orthorhombic ordered Sn0.5Si0.5O2 (P21212); DFT-PBEsol; εs 15
cubic RuSi2 (Fm-3m); SCAN; cell volume per atom 15 Å³/atom
rhombohedral Sb2Te3 (R-3m), +1% equibiaxial strain in (0001), other strain components zero; PET-MAD-S 1.6+D3(BJ) (machine-learned potential); energy difference ΔE with respect to the unstrained lattice 1.568 meV/atom; mean in-plane stress σ∥ (positive = tensile) 0.746 GPa
SnGe2Se3 (Cm); DFT-PBEsol; calculated direct band gap 0.224 eV
cubic Rb2WCl6 (Fm-3m); PET-MAD-S 1.6 (machine-learned potential); cell volume per atom 27 Å³/atom [observed: volume = 27.42 Å³/atom (293 K, diffraction)]
orthorhombic HfTaSi4 (Amm2); DFT-PBEsol; cell volume per atom 15 Å³/atom
cubic ScHgGe (F-43m); DFT-PBE; cell volume per atom 23 Å³/atom
tetragonal Fe2Co2Pt (I4mm); DFT-PBE; N(E) within ~0.2 eV of EF 0.640 states/eV per atom; spin polarization near the Fermi level -44.10 %; maximum local spin moment 2.846 μ_B
rhombohedral C (R-3m), -0.5% strain applied along the [1-100] axis; rev-vdW-DF2; crystal density 2.222 g/cm3; mean nearest-neighbour (NN) spacing 1.418 Å; shortest C–X distance (X in the first shell) 1.418 Å; first-shell C bond distance (max.) 1.422 Å; average transverse strain 0.045 % [observed: unstrained C (hexagonal diamond (lonsdaleite, 2H), P63/mmc): density = 3.52 g/cm³ (theoretical density from lattice constants)]
monoclinic As2Se3 (C2/m), +1% (100) biaxial strain; PBE+D3(BJ); wavenumber of the lowest-lying optical phonon at the Brillouin zone centre (negative if imaginary) 51.02 cm⁻¹
L21 MnFe2Al, +2.4% strain applied along the [110] axis; DFT-PBEsol (remark: not the ground state); crystal density 7.220 g/cm3; mean nearest-neighbour (NN) spacing 2.416 Å; shortest Mn–X distance (X in the first shell) 2.415 Å; first-shell Mn bond distance (max.) 2.458 Å; average transverse strain -0.495 %
hexagonal ZrOs2 (P63/mmc), -2.4% (0001) biaxial strain; LAK; calculated band-gap energy 0.0 eV [observed: unstrained ZrOs2 (C14, P63/mmc): band gap = 0 eV (a metal, no gap)]